Calculated properties

Compound; Space group; Case; Method; Remark; Result; observed
Co4Cu3; I4/mmm; -; MEAM (force field); -; mean atomic volume 11.5 A^3/atom; -
CS2; P42/mnm; at 4.5 GPa; r2SCAN+D3(BJ); without LO-TO splitting; top zone-centre optical mode 1547 1/cm; CS2 (Cmce) at ambient pressure: highest zone-centre phonon 1530 cm⁻¹ (ATR infrared)
CoGa3Hf4; Pmm2, No. 25; -; DFT (r2SCAN); -; E_form -0.49 eV atom⁻¹; -
In3O; R-3c, No. 167; -; DFT-PBEsol; -; mean atomic volume 20.0 A^3/atom; -
Br2H6SSe; R3m, No. 160; ε_biax = -0.5% in the (0001) plane; rev-vdW-DF2; doubtful; conduction-band effective mass 0.32 m_0; -
In7GaAs4Bi4; Pm; -1% uniaxial strain along [010]; PET-OMAD-S (machine-learned potential); -; mean atomic volume 31.9 A^3/atom; -
Au6GdSi2; P4/mmm, No. 123; -; DFT-PBEsol; doubtful; D(E) averaged from about 0.2 eV below to about 0.2 eV above EF 0.364 states/eV per atom; -
C8H4I2O2; C2/c, No. 15; -; rVV10; -; "G_Hill 4.86 GPa; Young's modulus (Voigt–Reuss–Hill average) 13.15 GPa; isotropic Poisson ratio (VRH) 0.352"; -
EuNi2Ga; P63/mmc; -; DFT (r2SCAN); -; theoretical E_gap 0.00 eV; -
CaPtSb2; P4/nmm, No. 129; -; hybrid DFT (HSE06); doubtful: it includes the strain energy of another functional's geometry; E_form -0.73 eV atom⁻¹; -
PtS6SnTi; P-31c, No. 163; -; GLLB-SC; -; hole effective mass (harmonic mean over directions) 1.125 m_0; -
Ge4Ni7; Imm2, No. 44; -; DFT (r2SCAN); -; "cell parameter a 3.915 Å; length of lattice vector b 9.960 Å; length of lattice vector c 6.794 Å; density ρ 8.793 g/cc; nearest-neighbor distance averaged over all atoms 2.359 Å"; -
Mo2S6W; -; two-dimensional crystal, biaxial strain ε∥ = +3%; HISS; -; theoretical minimum direct band gap 1.484 eV; -
HgCl2 (mercuric chloride); Pnma, No. 62; ε_biax = +3% in the (100) plane; r2SCAN+D3(BJ); -; theoretical minimum direct band gap 3.271 eV; unstrained HgCl2 (Pnma): band gap 4.4 eV
BaO6SnTiZr; P4mm, No. 99; ε_biax = -1.5% in the (001) plane; DFT (r2SCAN); -; theoretical minimum direct band gap 2.477 eV; -
Ge2NZr6; P-31m, No. 162; -; HISS; -; mean atomic volume 20.3 A^3/atom; -
Hg3MgS2Se2; R3m, No. 160; -; DFT (r2SCAN); -; theoretical E_gap 0.00 eV; -
AlO6RuSr2; Fm-3m, No. 225; ε_biax = +2% in the (001) plane; rSCAN; not the ground state; largest local magnetic moment (spin contribution) 1.983 μB; -
CdGa2O4 (cadmium gallate); P-42m, No. 111; -; DFT-PBEsol; without LO-TO splitting; top zone-centre optical mode 658 1/cm; -
WMn2B4; Immm; -; DFT (r2SCAN); -; magnetic moment per atom 0.60 Bohr magnetons per atom; -
Pt3Ti2; Cmcm, No. 63; -; PBEsol+DMFT; -; "maximum long-time d-shell magnetic moment in the paramagnetic phase 0.075 μB; maximum instantaneous local moment of a d shell 1.561 μB; mass enhancement factor 1.104"; -
Mg2Pb2Se5Zn; Imm2, No. 44; -; DFT-PBEsol; doubtful; "ε∞ (isotropic average) 7.126; directionally averaged long-wavelength refractive index 2.669"; -
BaNiO8S2; R-3, No. 148; -; DFT (LDA); -; mean atomic volume 11.7 A^3/atom; -
Ir5MnTi2; Amm2, No. 38; -; DFT (r2SCAN); -; "density ρ 16.03 g/cc; nearest-neighbor distance averaged over all atoms 2.681 Å; cell parameter a 4.412 Å; length of lattice vector b 5.569 Å; length of lattice vector c 9.377 Å; average nearest-neighbor distance at the 12-coordinate Ti site 2.738 Å"; -